Simulation summary

| Formula | Space group | System | Method | Remark | Result | experiment |
|---|---|---|---|---|---|---|
| Sr3Co(CN)3 | P63/m | - | r2SCAN | - | Sr phonon band center 119 cm-1; Co phonon band center 282 cm-1; C phonon band center 729 cm-1; N phonon band center 499 cm-1 | - |
| CrSbO4 | #65 | - | r2SCAN+U | - | mean onsite force constant of the chromium atoms 358 N/m; mean onsite force constant of the antimony atoms 575 N/m; mean onsite force constant of the oxygen atoms 262 N/m | - |
| Nd3WO6(BO3) | #173 | - | r2SCAN | - | electron Fröhlich coupling constant 4.64; electron polaron binding energy 323 meV; electron polaron mass 12 m0; average longitudinal optical (LO) phonon energy 65 meV | - |
| Hf4AlC3 | P63/mmc | - | r2SCAN | - | Hf phonon band center 155 cm-1; Al phonon band center 205 cm-1; C phonon band center 577 cm-1 | - |
| BaMn2Sb2 | #139 | - | r2SCAN+rVV10 and HSE06 | - | high-frequency dielectric constant ε∞ 11.5; lattice contribution to the permittivity ε_latt 9.05; refractive index (RI) 3.40; Δn 0.110; sub-bandgap reflectance 0.297; electronic dipole polarizability 25.6 Å³ per formula unit | - |
| KNaSi2O5 | P21/c | at 600 K | r2SCAN | - | lattice contribution to the thermal conductivity along a within one grain of size 100 nm 2.2 W/m·K; b-axis κph within one 100 nm crystallite 1.0 W/m·K; κL along c in a single 100 nm grain 0.93 W/m·K | - |
| CrF2 | #14 | T = 300 K | r2SCAN+U | - | ω at 50% κph accumulation 83 cm-1; ω at 90% κph accumulation 322 cm-1 | - |
| Zr2Ga | #140 | - | r2SCAN | - | maximum phonon energy 28 meV | - |
| CuAu-ordered CuAlSe2 | #115 | - | r2SCAN+rVV10 and r2SCAN | signs depend on the cell's orientation | piezo constant e15 0.03 C/m²; piezo constant e31 0.03 C/m² | - |
| LiNO3 | #167 | - | r2SCAN | without LO-TO splitting | highest phonon wavenumber at q = 0 (without LO–TO splitting) 1406 cm-1 | highest zone-centre phonon 1385 cm⁻¹ (single crystal, polarized Raman spectroscopy) |
| CuAlTeS | #24 | - | r2SCAN | - | index of refraction for a-polarized light 2.720; refractive index for polarisation parallel to the b-axis 2.708; nc 2.734 | - |
| YScO2S | #99 | conduction electrons | HSE06 + SOC | - | Seebeck coefficient S at T = 300 K and doping concentration 1e+18 cm⁻³ -530 μV K⁻¹; Seebeck coefficient S at T = 300 K and doping concentration 1e+19 cm⁻³ -333 μV K⁻¹; Seebeck coefficient S at T = 300 K and doping concentration 1e+20 cm⁻³ -152 μV K⁻¹; Seebeck coefficient S at T = 300 K and doping concentration 1e+21 cm⁻³ -48 μV K⁻¹ | - |